PBEsol run on thortveitite-type Ge2In2O7 (C2/m) finished: V/N = 13 Å3/atom [experiment: volume = 12.73 Å³/atom (300 K, diffraction)]
MACE-MPA-0 (machine-learned potential) run on hexagonal ordered LuIn0.5Ga0.5O3 (P-6m2) finished: V/N = 13 Å3/atom